Relaxed structures from a DFT study of α-Ga2O3 (R-3c) with Hf on 3.12% of the Ga sites (1.3×10²¹ cm⁻³); periodic array of neutral dopants, at the undoped r2SCAN lattice

They can include metastable forms, forms that only their symmetry keeps from distorting, and reference structures, such as a clean host or a free molecule. Many lattices were held, and may come from another functional.

A doped cell (31 Ga, 1 Hf and 48 O atoms), relaxed in r2SCAN on the undoped crystal's lattice:
80
Lattice="4.9855 8.6352 0 4.9855 -8.6352 0 -4.9855 -2.8784 -8.9624" pbc="T T T"
Ga 0.007 -8.64 -8.662
Ga -2.497 -4.321 -8.662
Ga 2.495 -4.312 -8.663
Ga 0.003 -0.001 -8.575
O 0.983 -10.078 -7.844
O 0.758 -7.067 -7.838
O -1.511 -5.757 -7.837
O 3.473 -5.752 -7.838
O 0.758 -4.448 -7.837
O -1.739 -2.754 -7.837
O 3.252 -2.748 -7.844
O 0.988 -1.445 -7.841
O -1.742 -0.133 -7.842
O 3.256 -0.132 -7.837
O 0.759 1.576 -7.842
O 0.755 4.188 -7.844
Ga 2.489 -7.191 -7.028
Ga 0 -2.886 -7.027
Ga 4.987 -2.88 -7.021
Ga 2.503 1.44 -7.027
Ga 0.002 -5.757 -6.423
Ga -2.497 -1.443 -6.428
Ga 2.5 -1.443 -6.427
Ga 0.002 2.884 -6.428
O 1.744 -8.506 -5.614
O 1.738 -5.877 -5.591
O -0.762 -4.194 -5.589
O 4.24 -4.186 -5.601
O 1.511 -2.874 -5.612
O -0.756 -1.564 -5.613
O 4.23 -1.578 -5.601
O 1.734 0.124 -5.613
O -0.973 1.437 -5.613
O 4.015 1.434 -5.591
O 1.735 2.743 -5.613
O 1.508 5.761 -5.601
Ga 2.51 -4.298 -4.795
Ga 0.001 -0.001 -4.779
Ga 4.997 -0.023 -4.796
Ga 2.47 4.319 -4.795
Ga 2.543 -7.202 -4.224
Ga 4.988 -2.878 -4.184
Ga -0.017 -2.834 -4.223
Ga 2.464 1.399 -4.224
O 3.483 -8.639 -3.37
O 3.238 -5.618 -3.355
O 0.997 -4.252 -3.39
O 5.959 -4.316 -3.355
O 3.258 -3.002 -3.355
O 0.756 -1.302 -3.369
O 5.747 -1.319 -3.355
O 3.49 0.004 -3.355
O 0.751 1.303 -3.369
O 5.794 1.264 -3.393
O 3.185 2.986 -3.392
O 3.248 5.611 -3.354
Hf 4.987 2.877 -2.553
Ga 4.987 -5.771 -2.542
Ga 2.482 -1.434 -2.542
Ga 7.493 -1.433 -2.543
Ga 2.565 -4.279 -1.923
Ga 4.986 -0.083 -1.924
Ga 0.002 0 -1.942
Ga 2.424 4.359 -1.923
O 4.233 -7.064 -1.124
O 4.264 -4.449 -1.108
O 1.727 -2.754 -1.124
O 6.708 -2.721 -1.108
O 3.989 -1.468 -1.108
O 1.74 -0.133 -1.125
O 6.725 -0.118 -1.124
O 4.245 1.526 -1.095
O 1.523 2.87 -1.125
O 6.528 2.909 -1.094
O 4.188 4.196 -1.094
O 4.003 7.195 -1.125
Ga 4.987 -2.879 -0.266
Ga 2.486 1.427 -0.285
Ga 7.494 1.436 -0.284
Ga 4.981 5.769 -0.286
